DFT results

With DFT-HSE06, we obtain for Rb2CaF4 in I4/mmm, #139 a calculated electronic band gap of 8.2 eV. Calculations on Ba8La15LuO32 in R-3m, #166 with DFT-HSE06 yield a calculated electronic band gap of 4.8 eV. With DD-r²SCANH with spin-orbit coupling, we obtain for Ag2InBSe4 in I-4 a calculated electronic band gap of 1.7 eV. Calculations on Ba7Al16SnO32 in P3, #143 with r²SCAN0 yield a calculated electronic band gap of 6.2 eV. Calculations on NbCo4Ga3 in Im-3m, #229 with DFT-r2SCAN yield a calculated electronic band gap of 0.0 eV. In the lab, YNbO4 (C2/c) shows a band gap of 4.56 eV (monoclinic fergusonite, powder, 300 K, diffuse reflectance). Calculations on fergusonite yttrium niobate with DFT-HSE06 yield a calculated electronic band gap of 5.2 eV. Calculations on Ba7Sr8LuO2(O2)15 in P1, #1 with r²SCAN0 yield a calculated electronic band gap of 4.4 eV. With DFT-r2SCAN, we obtain for Zr6AlO in R-3, #148 a calculated electronic band gap of 0.0 eV. With DFT-r2SCAN, we obtain for MnCoGa in I4mm a calculated electronic band gap of 0.0 eV. With DFT-r2SCAN, we obtain for HgCd5O6 in C2/m a calculated electronic band gap of 0.0 eV. Experimentally, LaGaO3 (orthorhombic perovskite, Pnma) has a band gap of 4.4 eV. With DD-r²SCANH with spin-orbit coupling, we obtain for rhombohedral lanthanum gallate in R-3c, #167 a calculated electronic band gap of 6.4 eV. Calculations on YAg3Te3 in R-3, #148 with DFT-HSE06 yield a calculated electronic band gap of 1.8 eV. Calculations on MgGa2GeN4 in I-42m, #121 with DFT-HSE06 yield a calculated electronic band gap of 3.4 eV. Calculations on Na15Ba12MoAs16 in Cm, #8 with DFT-HSE06 yield a calculated electronic band gap of 0.0 eV. Calculations on Li2MgGeTe4 in I-42m, #121 with DFT-HSE06 yield a calculated electronic band gap of 1.7 eV. With DFT-r2SCAN, we obtain for AgInSeS in I212121 a calculated electronic band gap of 0.6 eV. Calculations on KAgSe in P4/nmm, #129 with r²SCAN+rVV10 yield a calculated electronic band gap of 0.9 eV. Measurements on MnO (Fm-3m) find a band gap of 3.6 eV. Calculations on rock-salt manganese(II) oxide in Fm-3m, #225 with DFT-HSE06 yield a calculated electronic band gap of 2.9 eV. Calculations on Cu2HgSiSeS3 in Cm with DFT-HSE06 yield a calculated electronic band gap of 1.5 eV. Calculations on AgCdGaTe3 in Cm with HSE06+D3 yield a calculated electronic band gap of 0.8 eV. With G0W0 with spin-orbit coupling, we obtain for Mg4ZnSe5 in R3m a calculated electronic band gap of 3.5 eV. Calculations on 3R-zirconium dichloride in R3m, #160 with DFT-HSE06 yield a calculated electronic band gap of 1.4 eV. With DFT-HSE06, we obtain for ZnGaON in Pmc21 a calculated electronic band gap of 2.7 eV. With DD-RSH-CAM with spin-orbit coupling, we obtain for ordered Ga0.5Al0.5Sb in R3m, #160 a calculated electronic band gap of 0.9 eV. Calculations on Ag2BeSnTe4 in I-4 with DFT-r2SCAN yield a calculated electronic band gap of 0.7 eV. With DFT-HSE06, we obtain for wadeite-type Rb2HfSi3O9 a calculated electronic band gap of 6.8 eV. Calculations on Dy3SnSe2 in P-3m1, #164 with r²SCAN+rVV10 (remark: 4f levels left out) yield a calculated electronic band gap of 0.0 eV. Calculations on Ca48Ge7BO64 in Fm-3m with DFT-HSE06 yield a calculated electronic band gap of 0.0 eV. With DFT-HSE06, we obtain for Th2AsON in P3m1, #156 a calculated electronic band gap of 1.5 eV. With DFT-HSE06, we obtain for BaTeF6 in Fdd2 a calculated electronic band gap of 7.1 eV. With DFT-HSE06, we obtain for KGaSi2S6 in P1 a calculated electronic band gap of 4.4 eV. With r²SCAN+rVV10, we obtain for CuIn31P32 in P-43m, #215 a calculated electronic band gap of 0.0 eV.